DFT results

Sr2La4Sn3O2 (I4/mmm), (101) surface, 9.7 Å thick film
functional: r2SCAN
remark: doubtful: the gap is so narrow that the bands may be crossed or inverted
calculated smallest direct gap: 0.223 eV

Rb2CuVS4 (Fddd), (010) surface, 13.2 Å thick film
functional: PBEsol
calculated smallest direct gap: 0.960 eV

TaIrO4 (C2/m), (001) surface, 12.7 Å film
functional: PBEsol
calculated smallest direct gap: 0.190 eV

MgZn2S2Se (Imm2), (100) surface, 3.9 Å film
functional: HSE06
calculated smallest direct gap: 3.807 eV

WMo2SSe5 (Cm)
functional: TASK
calculated smallest direct gap: 1.796 eV

GeSi5 (P21/m)
functional: HSE03
calculated smallest direct gap: 1.102 eV

Bi2Sb4S3Te6 (Cm)
functional: HISS
calculated smallest direct gap: 0.798 eV
hole mass (harmonic mean over directions): 0.357 m_e

SrTiN2 (P4/nmm), (100) surface, 13.5 Å film
functional: HSE12+SOC
calculated smallest direct gap: 2.810 eV
lab value: bulk SrTiN2 (P4/nmm): band gap = 1.63 eV (polycrystal, optical absorption edge)

ZnSb2 (P21/c)
functional: rev-vdW-DF2
calculated smallest direct gap: 0.257 eV

CaCl2 (P42/mnm)
functional: r2SCAN
calculated smallest direct gap: 5.919 eV
lab value: CaCl2 (Pnnm): band gap = 10.5 eV (single crystal, XPS and quantum yield)

ordered Sn0.5Ge0.5Se2 (P21/m), two-dimensional crystal, 2L
functional: HSE06+D3
calculated smallest direct gap: 1.038 eV

ZrO2, (110) thin film, about 7 Å thick, with hafnium in place of the outermost zirconium
functional: PBEsol
calculated smallest direct gap: 3.446 eV

ordered PbSe0.5Te0.5 (P4/nmm)
functional: TASK
calculated smallest direct gap: 1.346 eV
lab value: PbSe0.5Te0.5 (alloy, Fm-3m): band gap = 0.3 eV (300 K, optical gap)

ZnO (Pbca), (001) surface, 8.4 Å film
functional: HSE06
calculated smallest direct gap: 2.800 eV
lab value: bulk ZnO (wurtzite, P63mc): band gap = 3.37 eV

BaTeSe2 (C2/c)
functional: HSE12
calculated smallest direct gap: 1.368 eV
hole mass (harmonic mean over directions): 0.551 m_e

Sr2ZnPBi (P21/m)
functional: HSE06
calculated smallest direct gap: 0.782 eV

Cd4HgS4Te (Cm)
functional: r2SCAN
calculated smallest direct gap: 0.557 eV

CaSn2S3 (I4/mmm), (110) surface, 5.7 Å thick film
functional: HSEsol
calculated smallest direct gap: 2.275 eV

MgPbBr4 (P2/m), two-dimensional crystal, 2L
functional: HISS
calculated smallest direct gap: 4.852 eV
hole mass (harmonic mean over directions): 0.722 m_e

InAl2NAs2 (Cm), (010) surface, 3.7 Å film
functional: r2SCAN+D3(BJ)
calculated smallest direct gap: 2.280 eV

Cd2ZnSeTe2 (I-4m2), (100) surface, 11.0 Å thick film
functional: HSE06
calculated smallest direct gap: 2.022 eV

TlF, (010) film, about 9 Å thick, with Cs for the outermost Tl
functional: GW (G0W0@r2SCAN)
remark: doubtful
calculated smallest direct gap: 5.707 eV

SnZrBr6 (R-3), (11-20) surface, 17.1 Å thick film
functional: r2SCAN+D3(BJ)-ATM
calculated smallest direct gap: 1.916 eV

AlSiP3 (Pnma), (001) surface, 12.1 Å film
functional: HSE03
calculated smallest direct gap: 1.076 eV

Te2As2S (P-1), sheet, 2 layers
functional: LDA
calculated smallest direct gap: 0.298 eV

RbK2NbO4 (I-42m), (100) surface, 11.8 Å thick film
functional: HISS
calculated smallest direct gap: 5.158 eV

Cs2TlAs (P21/m), (010) surface, 5.0 Å thick film
functional: TASK
remark: doubtful: the result may have an error that comes from the set-up or the analysis
calculated smallest direct gap: 0.906 eV

Ca2CdSbBi (Cmc21), (100) surface, 7.0 Å thick film
functional: HISS
calculated smallest direct gap: 0.623 eV

In2PbF4 (I4/mmm)
functional: HSE06
calculated smallest direct gap: 2.594 eV

Na3ScF6 (P21/c), (001) surface, 12.2 Å thick film
functional: HSE06
calculated smallest direct gap: 8.215 eV

NaSrBi (P-62m), (10-10) surface, 14.4 Å thick film
functional: sX-LDA
calculated smallest direct gap: 0.378 eV

BiF2Cl, (001) film, about 14 Å thick (on the ordered crystal's own axes)
functional: PBEsol
calculated smallest direct gap: 3.486 eV